According to revPBE, WC-type niobium mononitride (P-6m2, No. 187) has a density of states within about 0.4 eV of the Fermi energy of 0.130 states/eV per atom.
At the DFT (r2SCAN) level, TiNb3C4 (Pm-3m, No. 221) (remark: doubtful: it includes the strain energy of another functional's geometry) shows a ΔH_mix relative to TiC (Fm-3m) and NbC (Fm-3m) of -31.11 meV/atom.
According to PBEsol+SOC, AgTaW2 (Cmm2) (remark: doubtful: it includes the strain energy of another functional's geometry) has an E_form of 0.20 eV/atom.
According to DFT-PBEsol, Mg3CdTe4 (P-43m, No. 215) has an effective mass of electrons of 0.15 m_0.
According to DFT-PBEsol, CaAl2Si2 (P-3m1, No. 164) has a volumetric mass density of 2.425 g/cm3, a mean NN distance of 2.599 Å, an a of 4.127 Å, a c lattice constant of 6.971 Å and an avg. NN distance at the Ca site (6 neighbors) of 2.997 Å. In experiments on CaAl2Si2 (P-3m1), a = 4.137, c = 7.131 Å (trigonal CaAl2Si2-type, 298 K, single crystal X-ray diffraction).
According to PET-OMat-S+D3(BJ) (machine-learned potential), BeZn2S3 (P3m1, No. 156) has a V/N of 17.6 Å3/atom.
According to MACE-MPA-0 (machine-learned potential), PdNiSi4 (P4/mmm, No. 123) has an E_form of -0.26 eV/atom.
According to DFT-PBEsol, YGaN2 (P-4m2) has an effective mass of electrons of 0.22 m_0.
According to DFT-PBEsol, zinc-blende AlP (F-43m) (+0.8% biaxial strain in the (110) plane) has an energy difference ΔE with respect to the unstrained lattice of 1.374 meV/atom and an average in-plane stress (tensile positive) of 1.384 GPa.
According to DFT-PBEsol, InGaAl2N4 (I-42m, No. 121) has a min. optical phonon freq. at Γ (imag. as negative) of 173.3 cm⁻¹, a lattice thermal conductivity (κ_xx + κ_yy + κ_zz)/3 at 300 K of 79.42 W/(m K), a basal-plane (⊥ c) lattice thermal conductivity at T = 300 K of 89.09 W/(m K), a lattice contribution to the c-axis thermal conductivity at 300 K of 60.07 W/(m K) and an average κ_L at 300 K (isotopically pure) of 80.84 W/(m K).
At the DFT-PBEsol level, BeZnS2 (P3m1, No. 156) (+1% uniaxial strain along [0001]) shows a polycrystalline longitudinal sound velocity of 6.457 km/s, a speed of sound (shear waves, polycrystal) of 3.610 km/s and an elastic Debye temperature θ_D of 467.7 K.
At the MS2 level, LiBaAs (P-6m2, No. 187) shows a calculated E_g (direct) of 0.826 eV.
At the DFT (r2SCAN) level, NbMoCN (P3m1, No. 156) shows a V/N of 10.7 Å3/atom.
According to DFT-PBEsol, lithium zinc phosphide (F-43m, No. 216) (-1% uniaxial strain along [001]) (remark: without LO-TO splitting) has a highest-frequency Γ mode without LO–TO splitting of 393 cm⁻¹. When unstrained LiZnP (F-43m) is measured, the highest zone-centre phonon is 363 cm⁻¹ (Raman scattering).
According to GW (G₀W₀@PBE), perovskite potassium magnesium trifluoride has a calculated E_g (direct) of 11.74 eV.
According to PBE0@PBE, Ca3NSb (Pm-3m) (-1% biaxial strain in the (111) plane) has a calculated VBM–CBM gap of 1.93 eV.
At the DFT-PBEsol level, WAs (I41md) (remark: without LO-TO splitting) shows a highest-frequency Γ mode without LO–TO splitting of 280 cm⁻¹.
At the DFT-PBE level, SrGaSiH (P3m1) (+1.2% biaxial strain in the (0001) plane) shows a calculated E_g (direct) of 0.926 eV.
At the optB86b-vdW level, ZnTe (R3m) shows a V/N of 28.7 Å3/atom. Measurements on ZnTe (F-43m) find a volume of 28.22 Å³/atom (diffraction).
At the DFT-PBEsol level, β-brass (CuZn) (Pm-3m, No. 221) (-1% biaxial strain in the (111) plane) (remark: without LO-TO splitting) shows a highest-frequency Γ mode without LO–TO splitting of 222 cm⁻¹.
At the DFT (LDA) level, TiCu2Al (Fm-3m, No. 225) (at 16 GPa) shows a density of states within about 0.2 eV of the Fermi energy of 0.389 states/eV per atom and an average Fermi velocity of 5.215 10⁵ m/s.
According to DFT-PBEsol, cubic lithium sulphide (remark: without LO-TO splitting) has a highest-frequency Γ mode without LO–TO splitting of 388 cm⁻¹. As measured, it has a highest zone-centre phonon of 373 cm⁻¹ (powder, Raman spectroscopy).
According to DFT-PBEsol, L12 NbRh3 has a volumetric mass density of 11.73 g/cm3, a mean NN distance of 2.719 Å, an a of 3.845 Å and an avg. NN distance at the Nb site (12 neighbors) of 2.719 Å. As measured, it has a = 3.857 Å (diffraction).
At the DFT-PBEsol level, GeSi3 (P3m1) (-1.6% biaxial strain in the (0001) plane) shows an a of 3.809 Å, a c lattice constant of 6.431 Å, a volumetric mass density of 3.223 g/cm3, a mean NN distance of 2.351 Å, a d_min(Si–first shell) of 2.340 Å and a maximum distance from Si to its first-shell neighbors of 2.411 Å.